DFT results

Compound; Symmetry; System; Method; Remark; Result; experimental value
Fe3Ni2Pt4; #12; (1 0 0) face, 7.8 Å film; AM05; -; net magnetic moment μ 1.31 μB/atom; -
Hf4N6TiZr; #2; B_N (next to 6 Hf), 1 in 12; GAM; -; density of states within about 0.4 eV of the Fermi energy 0.339 states/eV per atom; -
BaSiSr; #216; neutral V_Si, 24-atom cell; r²SCAN; -; "mean radial displacement of the defect's first coordination shell (positive outward) 0.195 Å; maximum atomic displacement in the host lattice 0.461 Å"; -
BrCl3Cs2I2Sn; #42; -; r²SCAN; -; mean atomic volume 37.7 Å^3/atom; -
ordered PbS0.5Se0.25Te0.25; #166; -; HSE12; doubtful; directionally averaged hole effective mass (harmonic mean) 0.137 m0; -
CuHfNS; #166; (11-20) face, 3.6 Å film; GGA-PBEsol; -; surface energy σ 1.17 J/m2; -
AgCu2; I4/mmm; neutral Ag vacancy, 27-atom cell; HSE; -; density of states within about 0.4 eV of the Fermi energy 0.235 states/eV per atom; -
Sc3C2Sb; P63/mmc; neutral Sc vacancy (3-fold site), 36-atom cell, from the pure elements; PET-OMat-S (machine-learned potential); -; defect formation enthalpy ΔHf 5.82 eV; -
Hf2WIrO8; Cmm2; -; HISS; -; calculated bandgap 0.00 eV; -
ordered Cs2Te1.5Se1.5; #1; -; r²SCAN; -; formation energy from the elements -0.99 eV per atom; -
AsBi2S2; #12; (0 1 0) face, 8.1 Å film; HSE; -; VBM depth below vacuum 5.23 eV; -
In2PdSc; #12; Sn_In (12-fold site), 1 in 16; PET-MAD-S 1.6 (machine-learned potential); -; energy of substitution 0.11 eV; -
rock-salt InSe; -; (0 0 1) face, 11.6 Å film; vdW-DF-cx; doubtful; work function Φ 4.39 eV; InSe (R3m): work function = 4.5 eV ((001) face, XPS secondary-electron cutoff)
Au2CaMg; #123; neutral V_Mg, 32-atom cell, from the pure elements; SG4; doubtful: it includes the strain energy of another functional's geometry; defect formation enthalpy ΔHf 1.89 eV; -
Cd3O7Zn4; #8; Cu_Zn (site 3 of 4), 1 in 12; LDA; doubtful: it includes the strain energy of another functional's geometry; energy of substitution 2.68 eV; -
GaRu3Sc4; #166; (10-10) face, 3.9 Å film; HSE; -; calculated bandgap 0.00 eV; -
Te4Tl4Zr; #12; -; r²SCAN; -; "unit-cell edge length a 15.06 Å; length of lattice vector b 4.363 Å; cell length c 11.22 Å"; -
face-centered cubic Rh; -; Ni_Rh, 1 in 27; HSE; -; energy of substitution 0.67 eV; -
F2O6P2Te; #147; -; SevenNet-l3i5+D3(BJ) (machine-learned potential); -; mean atomic volume 14.4 Å^3/atom; -
BiSbSc2Te6; #8; -; HSEsol; -; calculated bandgap 0.94 eV; -
Al3Ni2Rh; #123; (1 1 0) face, 12.3 Å film; HISS; -; work function Φ 4.92 eV; -
YPt2GaGe; P4/nmm; (100) surface, 6.2 Å film; HISS; -; density of states within about 0.2 eV of the Fermi energy 0.405 states/eV per atom; -
InGa5P4As2; Cm; neutral Ga vacancy (site 3 of 5), 36-atom cell, from the pure elements; GGA-PBEsol; doubtful; defect formation enthalpy ΔHf 3.54 eV; -
RhZn2Ga; P63/mmc; (0001) surface, 4.0 Å film; LDA; doubtful; density of states within about 0.2 eV of the Fermi energy 0.550 states/eV per atom; -